We ran r2SCAN+SOC on Ti substituting for Nb in NbPd3Zn2 [P4/mmm] (1 in 4) and found that its density of states N(E) averaged over approximately EF ± 0.4 eV is 0.412 states/eV per atom.
When As substituting for Mo in MoP2 [Cmc21] (25% As) is calculated with WC, the density of states N(E) averaged over approximately EF ± 0.4 eV is 0.290 states/eV per atom.
When Ba2SnZn [P2_1/m, #11] is calculated with PET-OMat-S (machine-learned potential), the Hill-averaged shear modulus GH is 9.67 GPa, the aggregate Young's modulus Y (VRH) is 24.87 GPa, the Hill-averaged Poisson ratio is 0.286, the speed of sound (longitudinal, polycrystalline) is 2.564 km s⁻¹, the transverse sound velocity vt of the polycrystalline aggregate is 1.403 km s⁻¹ and the θD from the mean sound velocity is 137.6 K.
When BaGaPd [P6_3/mmc, #194] is calculated with DFT (PBEsol), the density of states N(E) averaged over approximately EF ± 0.4 eV is 0.756 states/eV per atom.
When GeLaSeY(11-20) [R3m, #160] (6.3 Å thick) is calculated with DFT (r2SCAN), the surface energy is 1.27 J m-2.
When the point defect Cd_{Ga} in GaGeSnY2 [P2_1/m, #11] (1/6 substitution) is calculated with mBEEF, the density of states N(E) averaged over approximately EF ± 0.4 eV is 0.528 states/eV per atom.
When Zr substituting for V in TiVCl6 [C2/m] (1 in 4) is calculated with rVV10, the ΔE_sub is -2.20 eV.
When In2ZnZr3 [P4/mmm, #123] is calculated with hybrid DFT (HSE06), the calculated VBM–CBM gap is 0.00 eV.
We ran DFT (r2SCAN) on Nb substituting for Ta in Ta2Ru5As [Pbam] (1 in 8) and found that its ΔE_sub is 0.19 eV.
We ran DFT-LDA on a 2D sheet of ordered BiSbSe0.5S0.5Te2 and found that its electron affinity is 4.79 eV.
When the point defect V_{Br} (q = 0) (3-fold site) in Br4RbSTa [C2, #5] (relative to the pure elements, supercell of 28 atoms) is calculated with r2SCAN+D3(BJ), the energy of formation is 2.98 eV.
We ran r2SCAN+SOC on ordered Sc0.2In0.4Al0.2Ga0.2N [Cm, #8] and found that its formation energy per atom is -0.81 eV per atom.
When the point defect V_{Al} (q = 0) (next to 4 P) in Al4NP3 [Amm2, #38] (relative to the pure elements, supercell of 32 atoms) is calculated with DFT (PBEsol), the energy of formation is 3.45 eV.
We ran DFT (PBEsol) on the (100) surface of NbPt4Pd2 [C2/m] (8.7 Å film) and found that its density of states N(E) averaged over approximately EF ± 0.2 eV is 0.847 states/eV per atom.
We ran PET-OMAD-S (machine-learned potential) on sodium lutetium sulfide [R-3m, #166] and found that its atomic volume is 21.2 A^3/atom. Experiment gives it a volume of 21.69 Å³/atom (300 K, diffraction).
When the (11-20) surface of Mn6CN2 [P-31m] (9.4 Å film) is calculated with optPBE-vdW, the net magnetization is 1.37 μ_B/atom.
We ran SevenNet-0 (machine-learned potential) on CdSTe2Zn2(11-20) [P3m1, #156] (6.4 Å thick) and found that its surface energy is 0.24 J m-2.
We ran hybrid DFT (HSE06) on 3R-silver aluminate and found that its calculated widest gap in the density of states around EF is 2.866 eV and its calculated HOMO-LUMO gap is 2.866 eV. Measurements on AgAlO2 (R-3m) find a band gap of 3.2 eV (3-layer polytype, powder, diffuse reflectance).
When a neutral Zn interstitial in Ba2Zn3In2 [C2/m] (28-atom cell) is calculated with DFT-LDA, the density of states N(E) averaged over approximately EF ± 0.4 eV is 0.621 states/eV per atom.
When Ca3O12SbTi5 [Cm, #8] (near configuration) is calculated with hybrid DFT (HSE06), the density of states N(E) averaged over approximately EF ± 0.4 eV is 0.075 states/eV per atom.
When Co3Ni3In2 [Fmmm] is calculated with SevenNet-0 (machine-learned potential), the compression modulus is 159 GPa.
When the point defect V_{Y} (q = 0) (site 1 of 2) in MoO8SiY2 [C2, #5] (cell size N_atoms = 24) is calculated with DD-RSH-CAM (remark: doubtful: the result may have an error that comes from the set-up or the analysis), the calculated widest gap in the density of states around EF is 2.275 eV.
When the point defect Bi_{Cu} in stannite copper cadmium tin sulfide (1/8 substitution) is calculated with hybrid DFT (HSE06) (remark: doubtful: it includes the strain energy of another functional's geometry), the ΔE_sub is 2.87 eV.
When the point defect Cu_{i} (q = 0) in ferrous pyrophosphate [P2_1/c, #14] (cell size N_atoms = 44) is calculated with DFT (r2SCAN), the net spin magnetic moment per cell is 31 Bohr magnetons and the highest spin moment of any atom is 3.522 Bohr magnetons.